HSE12s predicts that the (100) surface of Na2CrO4 [I-42m] (5.5 Å film) has a calculated electronic band gap of 4.96 eV.

HSE gives a (100)-oriented orthorhombic Ba6Mg5Ag surface [Cmmm, No. 65] (film 9.0 angstroms in thickness) a calculated electronic band gap of 0.00 eV.

HSE12 gives a (0001) slab of Li (≈15 Å thick, Li → Ag substitution at the outermost Li sites) a calculated electronic band gap of 0.00 eV.

BEEF-vdW predicts that hexagonal WNi2 [P6/mmm, No. 191] has a calculated electronic band gap of 0.00 eV.

r²SCAN gives a (10-10)-oriented hexagonal ScZnIn surface [P-62m, No. 189] (film 6.6 angstroms in thickness) a calculated electronic band gap of 0.00 eV.

GGA-PBEsol gives the (001) surface of AuAg6Zn2 [C2/m] (9.5 Å film) a calculated electronic band gap of 0.00 eV.

GW (G0W0@PBE) predicts that monoclinic YInSe3 [P21/m, No. 11] has a calculated electronic band gap of 2.31 eV.

HISS predicts that a (110)-oriented cubic YScIrNi surface [F-43m, No. 216] (film 4.6 angstroms in thickness) has a calculated electronic band gap of 0.00 eV.

HSE predicts that Ca2YAgSe4 [P2/m] has a calculated electronic band gap of 1.75 eV.

v2-sregTM predicts that B2 PtAl has a calculated electronic band gap of 0.00 eV. In experiments on PtAl (P213), the band gap is 0 eV (a metal, no gap).

r²SCAN predicts that a (100) slab of TaW4Mo4 (approximately 10 Å thick, indexed in the ordered unit cell, with Nb on the outermost Mo sites) has a calculated electronic band gap of 0.00 eV.

HISS predicts that the (11-20) surface of MgLa2VO6 [R-3] (5.5 Å film) has a calculated electronic band gap of 4.38 eV.

HSE predicts that a (100)-oriented tetragonal BaAuNiSn2 surface [P4/nmm, No. 129] (film 9.4 angstroms in thickness) has a calculated electronic band gap of 0.00 eV.

HISS gives a (11-20) slab of TiSe (thickness ≈ 8 Å) a calculated electronic band gap of 0.00 eV.

r2SCAN+SOC predicts that a (010)-oriented orthorhombic UReB4 surface [Cmmm, No. 65] (film 13.9 angstroms in thickness) has a calculated electronic band gap of 0.00 eV.

HSE gives a (100)-oriented orthorhombic H2MnOCl2 surface [Pnma, No. 62] (film 4.4 angstroms in thickness) a calculated electronic band gap of 4.53 eV.

PBEsol+DMFT predicts that a (101) slab of ZrTiAg (≈10 Å thick, Ag → Li substitution at the outermost Ag sites) has a calculated electronic band gap of 0.00 eV.

TM gives Ni6SiGe [Fm-3m] a calculated electronic band gap of 0.00 eV.

HSE gives a (11-20) slab of HgZnS2 (approximately 8 Å thick, indexed in the unit cell of the ordered structure) a calculated electronic band gap of 2.43 eV.

r²SCAN predicts that a (11-20)-oriented hexagonal Hf4GeC2P surface [P-6m2, No. 187] (film 8.3 angstroms in thickness) has a calculated electronic band gap of 0.00 eV.

HISS gives a (111)-oriented cubic BaBi3 surface [Pm-3m, No. 221] (film 5.8 angstroms in thickness) a calculated electronic band gap of 0.00 eV.

GGA-PBEsol predicts that triclinic Rb8SiGeO8 [P1, No. 1] has a calculated electronic band gap of 2.53 eV.

WC gives monoclinic YAl2InN4 [P2/m, No. 10] a calculated electronic band gap of 1.24 eV.

GGA-PBEsol predicts that the (100) surface of LaNi2SnP [P4/nmm] (6.4 Å film) has a calculated electronic band gap of 0.00 eV.

rev-vdW-DF2 predicts that monoclinic NbTeS [Cm, No. 8] has a calculated electronic band gap of 0.00 eV.

HISS predicts that a (010)-oriented monoclinic NbVO5 surface [P21/m, No. 11] (film 3.7 angstroms in thickness) has a calculated electronic band gap of 4.63 eV.

HSE gives a (11-20)-oriented trigonal Ti3TaGa2C2 surface [P3m1, No. 156] (film 4.6 angstroms in thickness) a calculated electronic band gap of 0.00 eV.

r²SCAN gives monoclinic Pd7Sn4Pb4 [Pm, No. 6] a calculated electronic band gap of 0.00 eV.

HSE predicts that the (100) surface of UMoC2 [Pnma] (11.2 Å film) has a calculated electronic band gap of 0.00 eV.

DD-RSH-CAM predicts that CdTiN2 [Pna21] has a calculated electronic band gap of 3.15 eV.

HSE predicts that a (11-20)-oriented rhombohedral Sc2Zr3Zn2 surface [R3m, No. 160] (film 7.2 angstroms in thickness) has a calculated electronic band gap of 0.00 eV.

HSE gives tetragonal Pb4SSe3 [P4/mmm, No. 123] a calculated electronic band gap of 0.81 eV.